formula; symmetry; system; method; result; observed
ReMoO6; P4/mmm; +2.4% biaxial strain in the (001) plane; MS2; average DOS within approximately ±0.2 eV of the Fermi level 0.166 states/eV per atom; -
monoclinic Se; C2/m; -; DFT (PBE); V/N 23.2 A^3/atom; Se (P21/c): volume 30.13 Å³/atom (diffraction)
trigonal FeCoNi intermetallic; P3m1; +1.2% shear, axes [0001] and [1-100]; DFT (PBE); "average nearest-neighbour interatomic distance 2.498 Å; shortest bond length from Ni to its first coordination sphere 2.498 Å; largest Ni–ligand distance in the first coordination shell 2.523 Å"; -
Janus SnSSe; P3m1; under biaxial strain of +1% in the (0001) plane; PBE+D3(BJ); electron effective mass m* 0.31 m_0; -
hexagonal SmCrGe3 (samarium chromium germanide); P63/mmc; -; DFT (PBEsol); V/N 17.8 A^3/atom; -
α-Si3N4; P31c; -1% uniaxial strain along [0001]; HSE06@PBE; theoretical minimum vertical band gap 6.061 eV; unstrained Si3N4 (P31c): optical gap 5.6 eV (powder, diffuse reflectance edge)
tetragonal Fe5Rh4Cu intermetallic; P4/m; -; DFT (PBE); "average DOS within approximately ±0.2 eV of the Fermi level 0.938 states/eV per atom; spin polarisation near the Fermi level -77.40 %; maximum local spin moment 3.220 μ_B"; -
monoclinic Pb2SnTiO6 (lead tin titanium oxide); P21/c; under biaxial strain of +3% in the (001) plane, other dimensions fixed; DFT (r2SCAN); theoretical minimum vertical band gap 1.936 eV; -
InAlP2; P-4m2; -1% uniaxial strain along [001]; PBEsol+D3(BJ); "energy relative to the unstrained structure 0.452 meV/atom; applied uniaxial stress (σ > 0 for tension) -0.630 GPa"; -
monoclinic Cu2NBr; C2; -; DFT-LDA; theoretical energy gap 0.00 eV; -
Ti2RuIrO8; Cmm2; -1% uniaxial strain along [010]; DFT (PBE); V/N 10.7 A^3/atom; -
cubic LiPd2As (lithium palladium arsenide); Fm-3m; -; PBE+rVV10L; V/N 14.3 A^3/atom; -
PbBi2Te4; -; sheet; vdW-DF2; theoretical energy gap 0.93 eV; -
orthorhombic HfVB2 (hafnium vanadium boride); Pmn21; +0.75% shear, axes [001] and [010]; DFT-LDA; average DOS within approximately ±0.2 eV of the Fermi level 0.414 states/eV per atom; -
orthorhombic ScHS2; Cmc21; under biaxial strain of +1.5% in the (010) plane, other dimensions fixed; PBE+D3(BJ); theoretical energy gap 1.22 eV; -
monoclinic ordered Hf0.5Zr0.5S2; P2/m; under biaxial strain of -2% in the (100) plane; WC; hole conductivity effective mass (directional harmonic mean) 0.600 m_0; -